Q: What does DFT (r2SCAN) give for the (103) Ca7In2O10 surface in #2?
A: The ionization potential is 4.46 eV.

Task: estimate the HSE06 with spin-orbit coupling result for B5C6N5 in #8.
Answer: minimum direct gap minus fundamental gap from HSE06 with spin-orbit coupling 0.01 eV and Eg(HSE06) − Eg(HSE06+SOC) 0.00 eV

Q: What does a learned potential (on structures that it relaxed and DFT didn't) give for Mg2ZnO3 in #164 (ion: H, by: interstitial, directions: 1)?
A: The MLFF-predicted migration energy Em of H_i along the easiest route is 0.67 eV.

Q: What does hybrid DFT (HSE06) give for Bi3Sc2Al3O12 in #230?
A: The computed electronic band gap is 4.60 eV.

Task: estimate the DD-r2SCANH with spin-orbit coupling result for Ga2S3 in Iba2.
Answer: computed electronic band gap 3.85 eV
Experiment gives Ga2S3 (monoclinic, Cc) a band gap of 3.05 eV (single crystal, 300 K, thermoreflectance).

Q: What does DFT (r2SCAN) give for the (321) NiIr3Zn4 surface in #229?
A: The surface energy is 2.12 J/m2.

Q: What does RPBE give for the (0001) OsIr2 surface in #151?
A: The energy of oxygen adsorption with the revised Perdew–Burke–Ernzerhof (RPBE) functional is 0.58 eV, the energy of nitrogen adsorption with the revised Perdew–Burke–Ernzerhof (RPBE) functional is -0.26 eV and the nitrogen adsorption energy minus oxygen adsorption energy calculated with the RPBE functional is -0.84 eV.

Task: estimate the DFT (r2SCAN) result for NaTl3Ag2Mg2Hg2S10 in C222.
Answer: decomposition energy ΔEd (compound minus competing phases) 31 meV/atom

Q: What does DFT (r2SCAN) give for TcAlSi in #107?
A: The magnetic moment per atom is 0.00 μB/atom.

Task: estimate the DFT (r2SCAN) result for CaTiTeO6 in #4.
Answer: E_form -2.38 eV atom⁻¹

Task: estimate the r2SCAN+D4 result for Ba3VSe5 in #140.
Answer: E_form -1.87 eV atom⁻¹

Q: What does r2SCAN+U give for La4FeGa3O12 in #167?
A: The mean atomic volume is 11.9 Å³/atom.

Task: estimate the DFT (r2SCAN) result for ZrW4Cu in #129.
Answer: mass density 15.24 g/cm³, decomposition energy ΔEd (compound minus competing phases) 68 meV/atom, cohesion energy 6.93 eV atom⁻¹ and density of states at the Fermi level 0.45 per eV per atom

Task: estimate the HSE06, as a correction to r2SCAN+rVV10 result for the (001) NbReO6 surface in #4.
Answer: IP_HSE06 9.75 eV and hybrid-functional (HSE06) electron affinity at the most stable facet 7.03 eV

Q: What does DFT (r2SCAN) give for Cd2GaTaN4 in I-42m?
A: The bulk modulus is 153 GPa.

Task: estimate the r2SCAN+rVV10 result for InZrTe in #129.
Answer: E_form -0.72 eV atom⁻¹

Task: estimate the DFT-PBEsol result for CsPtCu5P2 in #123.
Answer: mean atomic volume 17.7 Å³/atom

Q: What does r2SCAN+rVV10 give for the (001) AlTi4Ge2AsO16 surface in #51?
A: The ionization potential (semilocal DFT) is 7.92 eV and the electron affinity χ from a semilocal functional is 6.28 eV.

Q: What does r2SCAN+rVV10 give for KTlBr4 in I4mm?
A: The mass density is 4.46 g/cm³, the decomposition energy ΔEd (compound minus competing phases) is 93 meV/atom and the cohesion energy is 2.51 eV atom⁻¹.

Q: What does DD-r2SCANH with spin-orbit coupling give for Sr2CuAsTe in #194?
A: The DD-r²SCANH direct–fundamental gap difference Eg,dir − Eg is 0.27 eV.

Task: estimate the hybrid DFT (HSE06) result for LiBe2InTe4 in Pmn21.
Answer: mean atomic volume 27.1 Å³/atom

Task: estimate the DFT (r2SCAN) result for the (100) surface of Ni2Ge in Pnma.
Answer: Ead of H using r²SCAN -0.19 eV, Ead of S using r²SCAN -1.16 eV and difference in adsorption energies (H minus S) at the r²SCAN level 0.97 eV

Q: What does r2SCAN+rVV10 give for RbGaTe2 in #140?
A: The mass density is 5.08 g/cm³, the decomposition energy ΔEd (compound minus competing phases) is -56 meV/atom and the cohesion energy is 3.06 eV atom⁻¹.

Task: estimate the DFT (r2SCAN) result for the (113) CaPd4Al surface in #123.
Answer: surface energy 1.31 J/m2